Computed values

optB88-vdW predicts that zinc-blende GaSb in F-43m has a bulk modulus of 45 GPa. As measured, it has a bulk modulus of 57 GPa (zincblende).
BEEF-vdW predicts that Sc2Al in P63/mmc has a cell volume per atom of 21.2 A^3/atom.
r²SCAN gives chalcopyrite magnesium silicon phosphide a formation energy per atom of -0.53 eV atom⁻¹.
optB86b-vdW predicts that galena (lead(II) sulfide) has a longitudinal sound speed cl of 3.65 km/s, a transverse sound velocity vt of 2.06 km/s and a Debye temperature of 220 K. Experimentally, it has a longitudinal speed of sound of 3450 m/s, or 3.45 km/s (300 K, ultrasonic pulse-echo), a transverse speed of sound of 1910 m/s (NaCl type) and a Debye temperature of 225 K (NaCl type, calorimetric).
rev-vdW-DF2 gives chalcanthite (CuSO4·5H2O) a cell volume per atom of 8.6 A^3/atom. In the lab, it shows a volume of 8.72 Å³/atom (diffraction).
r²SCAN gives otavite (cadmium carbonate) a formation energy per atom of -1.51 eV atom⁻¹. Experiment gives it a formation enthalpy of -750.6 kJ/mol.
optB88-vdW gives lithium hexafluorozirconate in P-31m (remark: without LO-TO splitting) an ω_max(Γ) of 566 cm⁻¹.
PBE0 gives HoFeO3 in Pnma (remark: in its own antiferromagnetic order; 4f moments left out) a magnetization M of 0.00 Bohr magnetons per atom. Measurements on it find a saturation moment per atom of 0.0082 μB (orthoferrite, in a saturating field, weak ferromagnetic moment of canted antiferromagnet).
PBE0 gives terbium iron garnet (Tb3Fe5O12) an elastic stiffness c33 of 276 GPa, an elastic stiffness c44 of 78.9 GPa and an elastic stiffness c66 of 78.9 GPa.
MS2 gives Sb5O7I in P21/c a cell volume per atom of 19.4 A^3/atom. In the lab, it shows a volume of 19.20 Å³/atom (diffraction).
RPBE predicts that α-zinc phosphide has an a of 8.209 Å and a lattice constant c of 11.592 Å. Experimentally, Zn3P2 (P42/nmc) has a = 8.09, c = 11.45 Å (tetragonal).
vdW-DF2 gives manganese phosphorus trisulfide in C2/m a spin magnetic moment μS on the manganese atom of 4.25 Bohr magnetons. Measurements on it find an ordered moment of 4.43 μB (monoclinic layered, antiferromagnetic, for Mn, neutron powder diffraction).
HSE06 predicts that titanium dibromide in P-3m1 has a calculated band gap of 2.65 eV.
r2SCAN+D3 gives cerium monosilicide in Pnma a cell volume per atom of 23.9 A^3/atom. When it is measured, the volume is 24.42 Å³/atom (diffraction).
r²SCAN predicts that Cs2Cd3Te4 in Ibam has a formation energy per atom of -0.89 eV atom⁻¹.
r²SCAN gives wurtzite beryllia (remark: the highest polar mode's) a TO phonon frequency at Γ of 714 cm⁻¹. Experiment gives it a zone-centre TO phonon of 682 cm⁻¹ (wurtzite (bromellite), A1).
r²SCAN gives chalcopyrite AgFeSe2 in I-42d a formation energy per atom of -0.32 eV atom⁻¹.
SCAN gives dithallium telluride in C2/c a cell volume per atom of 34.1 A^3/atom. Experimentally, it has a volume of 32.68 Å³/atom (293 K, diffraction).
revPBE+D3 predicts that gadolinium hexaboride in Pm-3m has an a of 4.070 Å. Experimentally, it has a = 4.112 Å (CaB6 type).
revPBE+D3 predicts that rock salt strontium telluride has a cell volume per atom of 35.9 A^3/atom.
PBEsol gives alpha-PbAlO(BO3) a formation energy per atom of -2.37 eV atom⁻¹.
optB86b-vdW gives Na2Ti3O7 in P21/m a cell volume per atom of 12.1 A^3/atom. When it is measured, the volume is 12.16 Å³/atom (diffraction).
r2SCAN+rVV10 predicts that cyanospinel mercuric potassium cyanide has a shear modulus of a randomly oriented polycrystal of 2.02 GPa, an isotropic Young's modulus of 5.86 GPa, a Poisson's ratio of a randomly oriented polycrystal of 0.448, an elastic stiffness c11 of 23.2 GPa, an elastic stiffness c12 of 16.7 GPa and an elastic stiffness c13 of 16.7 GPa.
MS2 gives potassium peroxide in Cmce a calculated band gap of 2.98 eV.